DFT results

| Compound | Space group | Case | measured | Theory | Remark | Result |
|---|---|---|---|---|---|---|
| PdSeS(100) | Pca21, No. 29 | 5.8 Å thick film | - | r2SCAN | doubtful: it includes the strain energy of another functional's geometry | E_surf 0.3 J m-2 |
| AlGa2AsSb2 | Cm, No. 8 | - | - | MACE-MPA-0 (machine-learned potential) | - | Voigt–Reuss–Hill shear modulus 27.64 GPa; E_VRH 70.71 GPa; Poisson's ratio (Voigt–Reuss–Hill average) 0.279; HV (empirical estimate) 4.174 GPa; longitudinal acoustic velocity (polycrystalline average) 4.318 km/s; isotropic aggregate VS 2.390 km/s |
| Zn3CuNi2 | P4/mmm, No. 123 | - | - | MACE-MPA-0 (machine-learned potential) | - | Voigt–Reuss–Hill shear modulus 48.35 GPa; E_VRH 129.3 GPa; elastic tensor component C11 191.4 GPa; elastic tensor component C12 75.69 GPa; elastic tensor component C13 126.1 GPa; elastic tensor component C33 153.9 GPa |
| VPtNi | Imm2 | (100) surface, 5.3 Å film | - | PBEsol | - | workfunction 4.7 eV |
| Sn5SiGe6 | P31m, No. 157 | - | - | PBE | - | average volume per atom 28 Å^3/atom |
| rock-salt LiCl | Fm-3m, No. 225 | magnesium atom occupying a lithium lattice site (Mg_Li), site fraction 1/16 | - | PBEsol | - | unit cell dimension a 5.137 Å; average bond length at the dopant site (6 nearest neighbors) 2.697 Å; volume change per atom 4.498 % |
| MgCsCl3 | - | (11-20) thin film, thickness ≈ 7 Å, indices referred to the ordered cell | - | r2SCAN | - | valence band maximum below the vacuum level 7.1 eV |
| GaAlIn2P2As2 | Pm, No. 6 | - | - | LDA | - | calculated band gap Eg 0.3 eV |
| AlBAs2 | R3m, No. 160 | silicon atom occupying a boron lattice site (Si_B), site fraction 1/7 | - | PBE+D3 | - | energy of substitution -0.2 eV |
| GaInSe2 | P-3m1, No. 164 | 2D form, 1-layer | - | HSE06@PBE | - | calculated band gap Eg 2.4 eV |
| ScSi2TaO8 | I-4m2, No. 119 | germanium atom occupying a silicon lattice site (Ge_Si) (site 1 of 2), site fraction 1/6 | - | LDA | doubtful: it includes the strain energy of another functional's geometry | energy of substitution 3.9 eV |
| Bi2Pt | I4/mmm, No. 139 | - | Bi2Pt (cubic beta phase, Pa-3): Debye temperature 199 K (single crystal, calorimetric, relaxation calorimetry) | PBE | - | Debye temperature (elastic) 118.6 K |
| ScNbPS2 | R3m | sheet, 2 layers | - | PBE+D3(BJ) | - | cleavage energy Ecl 0.6 J m-2 |
| WTi(100) | Cmmm, No. 65 | 9.4 Å thick film | - | PBEsol | - | average nearest-neighbor distance 2.646 Å; distance between the top and bottom atomic planes of the slab 7.754 Å; minimum interatomic distance 2.580 Å |
| FeB-type TiSi | Pnma | (100) surface, 12.9 Å film | - | PBEsol | - | E_surf 2.6 J m-2 |
| Ta6CN2 | P-31m | neutral Ta vacancy, 27-atom cell | - | PBEsol | - | density of states N(E) averaged over approximately EF ± 0.4 eV 0.373 states/eV per atom |
| Si2SnGe | P21/m, No. 11 | - | - | PBEsol | - | ρ 4.288 g/cm^3; average nearest-neighbor distance 2.432 Å; unit cell dimension a 7.073 Å; b-axis length 4.076 Å; cell length c 13.50 Å; conventional unit-cell parameter β 99.92 degrees |
| PdNiSi2 | Pmm2 | (110) surface, 4.6 Å film | - | LDA | doubtful: it includes the strain energy of another functional's geometry | E_surf 1.3 J m-2 |
| V3WO8 | Pmmm, No. 47 | - | - | PBE | - | unit cell dimension a 2.865 Å; b-axis length 6.574 Å; cell length c 6.665 Å; ρ 6.146 g/cm^3; average nearest-neighbor distance 1.945 Å; avg. distance from V to its 6 NNs 1.963 Å |
| MoW3S4Se4 | Pm, No. 6 | - | - | HSE06@PBE | - | calculated largest gap near EF 1.228 eV; calculated energy gap between occupied and unoccupied states 1.228 eV |
| GeSiO4 | C2, No. 5 | neutral silicon-site vacancy (V_Si), 36-atom supercell, elemental reference states | - | PBE | doubtful: it includes the strain energy of another functional's geometry | ΔEf 13.4 eV |
| La2Li6C2SeS | Cm, No. 8 | - | - | PET-MAD-S 1.6+D3(BJ) (machine-learned potential) | - | Voigt–Reuss–Hill shear modulus 46.92 GPa; E_VRH 113.5 GPa; highest zone-center phonon frequency of the computed cell 553.4 1/cm; excess enthalpy over a mechanical mixture of P3m1 Li3LaCS and P3m1 Li3LaCSe 2.486 meV per atom |
| Ba3ZrRu2O9 | P63/mmc | - | a = 5.783, c = 14.251 Å (diffraction) | PBE | - | unit cell dimension a 5.838 Å; cell length c 14.40 Å |
| galena (PbS) | Fm-3m | (110) surface, 6.4 Å film | - | CHGNet 0.3.0 (machine-learned potential) | - | E_surf 0.2 J m-2 |
| ZnMgO2 | P3m1, No. 156 | - | Mg0.5Zn0.5O (alloy): band gap 4.5 eV (film) | PBE | - | calculated band gap Eg 1.8 eV |
| Ga4Na | I4/mmm, No. 139 | tungsten atom occupying a sodium lattice site (W_Na), site fraction 1/5 | - | PBEsol | - | density of states N(E) averaged over approximately EF ± 0.4 eV 0.325 states/eV per atom |
| chalcopyrite InCuTe2(110) | - | 4.5 Å thick film | - | PBE | - | E_surf 0.2 J m-2 |
| MoSeTe | P63mc, No. 186 | 2D form, 1-layer | - | PBE+D3(BJ) | - | average nearest-neighbor distance 2.596 Å; separation of the outermost nuclei along the surface normal 3.494 Å; unit cell dimension a 3.387 Å |
| MoTaN | P4/nmm, No. 129 | carbon atom occupying a nitrogen lattice site (C_N), site fraction 1/8 | - | r2SCAN | - | energy of substitution 1.1 eV |
| D019 Co3Nb(0001) | - | 8.3 Å thick film | - | PBE | - | E_surf 2.7 J m-2 |
| CoPdOSe | R3m, No. 160 | - | - | PET-MAD-S 1.6 (machine-learned potential) | - | elastic tensor component C44 25.98 GPa; Poisson's ratio (Voigt–Reuss–Hill average) 0.354; longitudinal acoustic velocity (polycrystalline average) 5.094 km/s; isotropic aggregate VS 2.420 km/s; Debye temperature (elastic) 337.8 K |
| AlInN2(11-20) | R3m, No. 160 | 6.6 Å thick film | Al0.5In0.5N (alloy, wurtzite, P63mc): optical gap 2.56 eV (film, sputtered on sapphire, degenerate n-type 10^20-10^21 cm-3, Burstein-Moss shifted) | HSE06@PBE | - | calculated Eg (direct) 2.211 eV |